Crystal  Symmetry  Theory  High-frequency dielectric constant ε∞ (r2SCAN)  experiment
Hg3Ga2S6  C2, monoclinic  r2SCAN  6.85  -
LiGaWTeO8  P2, monoclinic  r2SCAN  4.20  -
Tl3AsSe3  R3m  r2SCAN  10.55  -
Rb2MgZn2Si2H10  P-1, triclinic  r2SCAN  3.16  -
Lu2O2(CN2)  P-3m1  r2SCAN  3.92  -
BaSnAs2  C2/c, monoclinic  r2SCAN  10.16  -
KSiB5  P4mm, tetragonal  r2SCAN  6.91  -
La2MgSiO6  R-3  r2SCAN  4.36  -
SnI2  P-3m1, trigonal  r2SCAN  6.45  -
ZnGaBr3  P2_1/c, monoclinic  r2SCAN  3.69  -
CdAl2SnAs4  I-4, tetragonal  r2SCAN  10.47  -
Ca2SiSe4  Fd-3m, cubic  r2SCAN  6.09  -
antifluorite Li2O  -  r2SCAN  2.74  electronic permittivity 2.68 (infrared reflectivity)
Li2CuAsS4  I-4, tetragonal  r2SCAN  6.09  -
Zn2GaPN4  I-4, tetragonal  r2SCAN  5.13  -
ScAl3C3  P6_3/mmc, hexagonal  r2SCAN  9.89  -
Li2TiS3  C2/m, monoclinic  r2SCAN  9.22  -
RbIrSe2  R-3m, rhombohedral  r2SCAN  8.96  -
InCrNbO7  P-1  r2SCAN  3.58  -
CuBe2AlO4  P-3m1, trigonal  r2SCAN  4.45  -
MgV2O6  P-31m, trigonal  r2SCAN  7.46  -
Nd3CuSiS7  P6_3, hexagonal  r2SCAN  6.78  -
Na2AgAl13Te20  P1, triclinic  r2SCAN  6.67  -
MgAlTaWN4  Pmn21  r2SCAN  10.24  -
HgZnTe2  I-42d, tetragonal  r2SCAN  10.35  -
TlGeCl3  Pna2_1, orthorhombic  r2SCAN  4.03  -
Ag3PSe4  Pmn2_1, orthorhombic  r2SCAN  8.21  -
SiN  Pbca, orthorhombic  r2SCAN  4.91  -
Zn2P2S6  C2/m  r2SCAN  6.04  -
InGaAs2  I-42d  r2SCAN  12.64  -
pyrite-type MgTe2  Pa-3, cubic  r2SCAN  8.78  -
Zn20Si20AsN39  P1  r2SCAN  4.97  -